DFT results

Calculations on a neutral vacancy on the O sublattice (site 6 of 6) in orthorhombic ordered Hf0.25Zr0.75O2 (Pmm2) (24-atom cell) with PBEsol yield a calculated widest gap in the density of states around EF of 2.498 eV and a calculated energy gap between occupied and unoccupied states of 0.955 eV.
Measurements on undoped SrSe (NaCl type, Fm-3m) find a band gap of 3.81 eV (single crystal, 2 K, indirect, X conduction band to Gamma valence band). Calculations on La on the Sr site in tetragonal strontium monoselenide (I4/mmm) (under +3% of biaxial strain in the (001) plane, 1 in 16) with HSE06 yield a calculated widest gap in the density of states around EF of 2.921 eV and a calculated energy gap between occupied and unoccupied states of 0.000 eV.
When undoped Zr0.5Ti0.5O2 (alloy, Pbcn) is measured, the band gap is 3.65 eV (diffuse reflectance at room temperature). Calculations on vanadium on the Ti site in monoclinic ordered Zr0.5Ti0.5O2 (C2/m) (1 in 6) with r2SCAN+rVV10 yield a calculated widest gap in the density of states around EF of 2.059 eV and a calculated energy gap between occupied and unoccupied states of 1.329 eV.
Calculations on N substituting for O (next to 2 Ti) in Ba3ZrTi2O9 (Cmm2) (1 in 18) with optB88-vdW yield a calculated widest gap in the density of states around EF of 1.140 eV and a calculated energy gap between occupied and unoccupied states of 0.580 eV.